DFT results

PBE+D3 gives 1T-tin(IV) sulfide a volume per atom of 23.3 Å³/atom.
GGA-PBEsol predicts that hexagonal TaMo2N3 (tantalum molybdenum nitride) (P-6m2) (uniaxial strain ∥ [0001]: -1%) has a volume per atom of 10.0 Å³/atom.
PET-MAD-S 1.6 (machine-learned potential) gives ZrVSiGe (Pmm2) (at 10 GPa) a volume per atom of 15.2 Å³/atom.
r²SCAN predicts that zinc-blende aluminium phosphide (-2% equibiaxial strain in (001)) has a volume per atom of 20.1 Å³/atom.
GGA-PBE predicts that orthorhombic Fe-Cu-Ni compound Fe2CuNi5 (Pmmm) has a volume per atom of 11.3 Å³/atom.
r²SCAN gives tetragonal CdPtSeTe (P4/mmm) a volume per atom of 22.2 Å³/atom.
vdW-DF-cx gives rhombohedral bismuth monotelluride (R-3m) a volume per atom of 33.0 Å³/atom. In experiments on BiTe (P-3m1), the volume is 33.89 Å³/atom (diffraction).
GGA-PBE predicts that orthorhombic Cd-Co-Al compound CdCoAl4 (Pmma) has a volume per atom of 16.6 Å³/atom.